| Compound | Symmetry | Functional | Result | observed |
|---|---|---|---|---|
| 2H-tantalum disulfide | - | r2SCAN+rVV10 | energy given off on taking up O2 6.20 eV per molecule; mass that the first step takes up as O2 5.4 % | - |
| orthorhombic CsLiTiS3 | Cmcm | HSE | calculated band gap 2.07 eV | - |
| orthorhombic Cs2CuNbSe4 | Fddd | GGA-PBE | volume 35.6 Å³/atom | volume 33.39 Å³/atom (293 K, diffraction) |
| CsRh2NbO6 | C2/m | a learned potential, on a structure that the potential relaxed and DFT didn't | volume by a learned potential, on a structure that it relaxed and DFT didn't 16.70 Å³ per atom; formation energy by a learned potential, on a structure that it relaxed and DFT didn't -1.721 eV per atom; energy above rivals by a learned potential, on a structure that it relaxed and DFT didn't 80 meV per atom | - |